{"compound": "scandium aluminate perovskite", "space_group": "Pnma", "experiment": "linear thermal expansion coefficient 9 10⁻⁶/K (283 to 1373 K, high-temperature X-ray powder diffraction)", "method": "r2SCAN", "mean linear thermal expansion at 300 K in the full quasi-harmonic approximation by r2SCAN [10⁻⁶/K]": 7.4, "share of the positive part of the expansion at 300 K that modes with a negative Grüneisen parameter cancel, by r2SCAN [%]": 0.00}
{"compound": "Zr3NbC4", "space_group": "R-3m", "method": "r2SCAN", "mean linear thermal expansion at 300 K in the full quasi-harmonic approximation by r2SCAN [10⁻⁶/K]": 6.4, "share of the positive part of the expansion at 300 K that modes with a negative Grüneisen parameter cancel, by r2SCAN [%]": 0.00}
{"compound": "CoTi4S8", "space_group": "C2/m", "method": "r2SCAN", "mean linear thermal expansion at 300 K in the full quasi-harmonic approximation by r2SCAN [10⁻⁶/K]": 17.0, "share of the positive part of the expansion at 300 K that modes with a negative Grüneisen parameter cancel, by r2SCAN [%]": 0.00}
{"compound": "trigonal CaCd2As2", "space_group": "P-3m1", "method": "r2SCAN+rVV10", "mean linear thermal expansion at 300 K in the full quasi-harmonic approximation by r2SCAN [10⁻⁶/K]": 15.3, "share of the positive part of the expansion at 300 K that modes with a negative Grüneisen parameter cancel, by r2SCAN [%]": 0.00}